First-principles data

[RPBE] Ni3Sn (P63/mmc), (0001) surface, 4.2 Å film: theoretical E_gap = 0.00 eV [measured: bulk Ni3Sn (P63/mmc): band gap = 0 eV (metallic, no gap)]
[DFT (PBE)] FeMoP(100) (Pnma), t_film = 11.8 Å (remark: doubtful): theoretical E_gap = 0.00 eV
[HSE06 hybrid DFT] γ-P3N5 (Imm2), (100) surface, 5.2 Å film: theoretical E_gap = 1.88 eV [measured: P3N5 (amorphous): optical gap = 5.1 eV (film, approximate value)]
[r2SCAN meta-GGA] wurtzite MgO(11-20), t_film = 9.9 Å: theoretical E_gap = 3.79 eV [measured: bulk MgO (rocksalt, Fm-3m): band gap = 7.5 eV (approximate value)]
[HSE06@PBE] orthorhombic InS (Pnnm), (001) surface, 3.9 Å film: theoretical E_gap = 2.11 eV [measured: bulk InS (β, orthorhombic, Pnnm): band gap = 2.07 eV (indirect)]
[HSE06@PBE] AlAs6Ga5(010) (Cm), t_film = 6.1 Å: theoretical E_gap = 0.94 eV
[optB88-vdW] InLa3, (111)-oriented slab, ≈9-Å-thick layer: theoretical E_gap = 0.00 eV
[HSE06@PBE] InKS2 (I-42d): theoretical E_gap = 2.90 eV
[HSE06 hybrid DFT] Pt2S2Se2SnTe2, atomically thin sheet: theoretical E_gap = 1.93 eV
[HSE06@PBE] InSe (R3m), atomically thin sheet, 3 layers thick: theoretical E_gap = 1.38 eV [measured: InSe (layered, R3m): optical gap = 1.73 eV (few layers, 3 layers, 8 K, photoluminescence)]
[SCAN] NbO5V(010) (Cm), t_film = 5.6 Å: theoretical E_gap = 2.37 eV
[HSE06@PBE] SSeW (P-3m1), atomically thin sheet, 2 layers thick: theoretical E_gap = 1.57 eV [measured: SSeW (P3m1): optical gap = 1.84 eV (film, 1 layer, photoluminescence band centre)]
[HSE06@PBE] chalcopyrite AgAlTe2: theoretical E_gap = 2.15 eV [measured: band gap = 2.27 eV (300 K, room-temperature measurement quoted from Tell et al.)]
[HSE06 hybrid DFT] C (R-3m): theoretical E_gap = 0.00 eV [measured: C (diamond, Fd-3m): band gap = 5.48 eV (CVD)]
[HSE06@PBE] zinc-blende BP (F-43m): theoretical E_gap = 1.96 eV [measured: band gap = 2.0 eV (zinc blende)]
[PBEsol0] CsPbBrCl2 (P4/mmm): theoretical E_gap = 2.72 eV [measured: CsPbBrCl2 (alloy, Pnma): band gap = 2.88 eV]